DFT results

Within r²SCAN, Ca2MnIr3Ge4 [P-4m2] is found to have a calcium electric field gradient (V_zz) of 1.26 ×10²¹ V/m², an electric field gradient asymmetry η at the calcium nucleus of 0.00, a magnitude of the Ca quadrupole coupling constant of 1.24 MHz, a highest ν_NQR(Ca) of 0.266 MHz, a manganese electric field gradient (V_zz) of 2.42 ×10²¹ V/m² and an electric field gradient asymmetry η at the manganese nucleus of 0.18. Tl2ScNpSe4 [P2/m] was studied in r2SCAN+rVV10, where its electron effective mass m_n* (density of states) equals 1.5 m₀, its 300 K effective density of conduction-band states N_C equals 4.5e+19 cm^-3, its separation between the lowest conduction band and the next one of the same spin equals 0.00 eV, its m_h equals 0.78 m₀, its valence-band density-of-states effective mass equals 2.1 m₀ and its N_v at 300 K equals 7.8e+19 cm^-3. Within r2SCAN+rVV10, MnPSe3 [R-3] is found to have an incompressibility of 30 GPa. In the lab, MnPSe3 (R-3) shows a bulk modulus of 35 GPa (powder, high-pressure XRD equation of state). Na3La2PuSe6 [C2/m] was studied in r2SCAN+rVV10, where its electron effective mass m_n* (density of states) equals 13 m₀, its 300 K effective density of conduction-band states N_C equals 1.2e+21 cm^-3, its separation between the lowest conduction band and the next one of the same spin equals 0.00 eV, its energy separation to the opposite-spin conduction band minimum equals 0.64 eV, its valence-band density-of-states effective mass equals 11 m₀ and its N_v at 300 K equals 9.6e+20 cm^-3. CaZnCl4 [I41/a] was studied in r²SCAN, where its energy above hull (E_hull) equals 14 meV/atom, its cohesion energy equals 3.50 eV/atom and its density equals 2.93 g/cc. Within r²SCAN, rock-salt NdN is found to have an incompressibility of 147 GPa. Experimentally, NdN (Fm-3m) has a bulk modulus of 146 GPa (high-pressure powder X-ray diffraction). Within r²SCAN, RbAg2Pb2F7 [Immm] is found to have a hole eff. mass (a direction) of 0.89 m₀ and a b-axis hole effective mass of 1.2 m₀. Within HSE06, HgGa4As4S [R3m] is found to have a theoretical minimum vertical gap between the valence and conduction bands of 1.08 eV, a bandgap calculated with spin–orbit coupling (SOC) of 0.97 eV and a theoretical direct gap E_g,dir with spin-orbit coupling included of 0.97 eV. YIn2 [I41/amd] was studied in r²SCAN, where its average Bader volume per Y atom equals 17.8 Å3 and its average Bader volume per In atom equals 29.2 Å3. Within r²SCAN, Fe3Pd2 [P4/mmm] is found to have an iron 3d density of states at the Fermi energy per eV per iron atom of 0.75 and a palladium 4d density of states at the Fermi energy per eV per palladium atom of 0.17. Within r²SCAN, MAX-phase Cr2AlC is found to have a fractional change in magnetic moment per fractional change in volume of 2.01 and a bulk modulus of 164 GPa. Experimentally, Cr2AlC (P63/mmc) has a bulk modulus of 166 GPa (anvil cell compression). Within r²SCAN, LaZnAl3 [I-4m2] is found to have a La 5d orbital occupancy per atom of 2.4, an occupied La 5d band center relative to the Fermi level of -2.47 eV, a La 4f orbital occupancy per atom of 0.2, an occupied La 4f band center relative to the Fermi level of -1.60 eV, a Zn 3d orbital occupancy per atom of 9.9 and an occupied Zn 3d band center relative to the Fermi level of -7.87 eV. Zr2Mn3Si [P63/mmc] was studied in r²SCAN, where its magnetization M equals 0.00 μB/atom. Nb2VRh5 [Pbam] was studied in r²SCAN, where its first-neighbor distance r(V–Rh) equals 2.63 angstrom and its first-neighbor distance r(Nb–Rh) equals 2.70 angstrom. NbRu3 [I4/mmm] was studied in r²SCAN, where its unscreened Drude ħω_p equals 7.19 eV, its smallest principal value of unscreened ħω_p equals 7.12 eV, its lowest bulk plasmon energy equals 10.30 eV, its LSPR quality factor −ε′/ε″ (λ = 633 nm) equals 0.32, its opaque-surface solar absorptance α_sol equals 27 % and its luminous transmittance of a 10 nm thick film equals 11 %. Ca2Pd5As2 [P4/mmm] was studied in r²SCAN, where its L* equals 79, its CIELAB a* equals -1, its color parameter b* equals 5 and its C* equals 5. Within r2SCAN+U, Sr2MnGaO5 [Fmmm] is found to have a mean atoms-in-molecules (AIM) charge on Sr of 1.61 e, a mean atoms-in-molecules (AIM) charge on Mn of 1.81 e, a mean atoms-in-molecules (AIM) charge on Ga of 1.83 e and a mean atoms-in-molecules (AIM) charge on O of -1.37 e. Within r2SCAN+rVV10, BaZnMnTe3 [Cmcm] is found to have a magnitude of the Zn quadrupole coupling constant of 5.62 MHz, a highest ν_NQR(Zn) of 1.53 MHz, a manganese electric field gradient (V_zz) of 1.13 ×10²¹ V/m², an electric field gradient asymmetry η at the manganese nucleus of 0.04, a magnitude of the Mn quadrupole coupling constant of 9.05 MHz and a highest ν_NQR(Mn) of 2.71 MHz. Within r²SCAN, Ba3FeSn2O9 [P-3m1] is found to have an average iron spin moment with its induced spin polarisation included of 3.98 μB. Ba8Mn8O23 [Amm2] was studied in r2SCAN+U shifted to the HSE06 gap, where its threshold energy for direct absorption of 1 per micrometer equals 3.27 eV, its theoretical absorption onset energy minus bandgap equals 0.00 eV, its threshold energy for direct absorption of 10 per micrometer equals 3.43 eV, its absorption coefficient at 589 nm from direct transitions equals 0.00 per μm and its maximum theoretical PV efficiency for a 0.5-micrometer-thick absorber (direct absorption only) equals 2.4 %. TcHBrCl6 [P1] was studied in r2SCAN+rVV10, where its first-neighbor distance r(H–Cl) equals 1.40 angstrom, its first-neighbor distance r(Tc–Cl) equals 2.26 angstrom and its first-neighbor distance r(Br–Cl) equals 2.39 angstrom. Within r²SCAN, Li2BaAl2Ge2 [R-3m] is found to have an unscreened Drude ħω_p of 2.08 eV, a smallest principal value of unscreened ħω_p of 1.71 eV, a lowest bulk plasmon energy of 12.35 eV, an interband absorption edge of 0.54 eV, an opaque-surface solar absorptance α_sol of 53 % and a luminous transmittance of a 10 nm thick film of 17 %. Within r²SCAN, half-Heusler TiIrAs [F-43m] is found to have a ΔE(VB1–VB2) of 0.00 eV. Within r²SCAN, Ca2Pd6As2P3 [I4/mmm] is found to have a mean atoms-in-molecules (AIM) charge on Ca of 1.43 e, a mean atoms-in-molecules (AIM) charge on Pd of -0.17 e, a mean atoms-in-molecules (AIM) charge on As of -0.35 e and a mean atoms-in-molecules (AIM) charge on P of -0.39 e.